Simulation summary

aluminum antimonide (AlSb), neutral antimony monovacancy (V_Sb), periodic cell with 54 atoms by r2SCAN (remark: doubtful: the moment doesn't fit the electron count, so bands are partly filled on this k-mesh) -> net spin moment of the cell 0.750 μB, largest spin moment on one atom 0.059 μB
Co3NiCu2 (space group C2/m), (100) surface, 8.3 Å film by LDA -> theoretical band gap 0.00 eV
NiAgCu2 (space group I-4m2) by MACE-MPA-0 (machine-learned potential) -> volume 13.2 Å³/atom
alpha-iron, zinc substitutional (Zn_Fe), Zn doping level: 12.5% by PBEsol -> density of states within about 0.4 eV of the Fermi level 0.793 states/eV per atom, spin polarisation near the Fermi level 5.77 %, net spin moment of the cell 15.87 μB, largest spin moment on one atom 2.275 μB
Sr₂ZrTiO₆ (space group P4/mmm) by revPBE -> formation energy -3.17 eV/atom
w-boron nitride, (101̄0) surface, 6.6 Å slab by optB88-vdW (remark: doubtful: it includes the strain energy of another functional's geometry) -> surface energy 0.78 J/m2
monoclinic HfO2 (space group P21/c), (010) surface, 10.4 Å film by HSE06@PBE -> ionization potential 4.89 eV
SnO (space group Pmn21), sheet, 1 layer by PBE+D3(BJ) -> ionization potential 5.40 eV [expt.: SnO (P4/nmm): ionisation energy = 4.65 eV (film, p-type, measured in air, photoelectron spectroscopy in air)]
GaAlN2 (space group C222), neutral Ga-on-Al antisite, under -1.5% of biaxial strain in the (110) plane ({100} on the underlying cubic axes), 32-atom cell, from the pure elements by PBE (remark: doubtful: it includes the strain energy of another functional's geometry) -> formation energy 2.11 eV
ZrTi2 (space group P6/mmm), neutral Ti-on-Zr antisite, 36-atom cell, Zr-rich by PET-OMAD-S (machine-learned potential) -> formation energy -0.03 eV
CaSc₂CO₂ (space group I4/mmm) by PBE (remark: without LO-TO splitting) -> highest zone-center phonon 668 cm-1
WRuO₄ (space group Cmmm), (010) surface, 6.8 Å slab by PBEsol -> surface energy 1.24 J/m2
GeSi₅N₈ (space group I4̄), neutral silicon monovacancy (V_Si) (site 1 of 2), periodic cell with 28 atoms by HSE06 -> theoretical widest gap near the Fermi level 2.812 eV, theoretical gap between filled and empty levels 1.240 eV, net spin moment of the cell 4 μB, largest spin moment on one atom 0.469 μB
zinc-blende silicon carbide, (110) surface, d_slab = 4.6 Å, hydrogen termination by WC -> ionization potential 5.22 eV
corundum-type titanium(III) oxide by SevenNet-0 (machine-learned potential) -> volume 10.6 Å³/atom [expt.: volume = 10.44 Å³/atom (diffraction)]
TaNbC₂ (space group P6̄m2), (112̄0) surface, 9.1 Å slab by PBEsol -> work function 3.98 eV
PbZnSSe (space group P3m1) by LDA (remark: doubtful: the cell's symmetry or starting geometry may have kept it from a lower structure) -> formation energy -0.47 eV/atom
Cd₂SeTe (space group P4̄m2) by PBE -> lattice constant a 4.537 Å, lattice constant c 6.399 Å
ZrWSi (space group Ima2) by PBEsol -> lattice constant a 5.106 Å, lattice constant b 6.242 Å, lattice constant c 6.149 Å, density 10.28 g/cm³, mean distance to the nearest neighbour 2.611 Å, shortest distance between two atoms 2.553 Å
Al₂AsSb (space group R3m) by PBEsol -> theoretical widest gap near the Fermi level 0.442 eV, theoretical gap between filled and empty levels 0.442 eV
AgAl (space group R3̄m), (112̄0) surface, 5.8 Å slab by WC -> density of states within about 0.2 eV of the Fermi level 0.308 states/eV per atom
Ga₂Al₃As₃Sb₂ (space group R3m), (112̄0) surface, 8.3 Å slab by PBEsol -> electron affinity 4.20 eV
lithium bismuthate (LiBiO₃) (space group R3̄c), (112̄0) surface, 5.5 Å slab by PBE -> electron affinity 6.55 eV
θ-alumina (space group C2/m), (110) surface, 8.6 Å slab by PBE -> mean distance to the nearest neighbour 1.771 Å, distance between the film's outermost nuclei 7.898 Å, shortest distance between two atoms 1.730 Å